First-principles data

formula, symmetry, theory, mean atomic volume [Å³ per atom], lab value
CdZnCa8Ba2, I4/mmm, MACE-MPA-0 (machine-learned potential), 40.1, -
Ti3S3Se2Te, Cm, rVV10, 22.1, -
InTeI, P-1, PET-OMat-S+D3(BJ) (machine-learned potential), 38.0, InTeI (P21/c): volume = 38.96 Å³/atom (diffraction)
AuSr2As, R3m, DFT (PBEsol), 31.7, -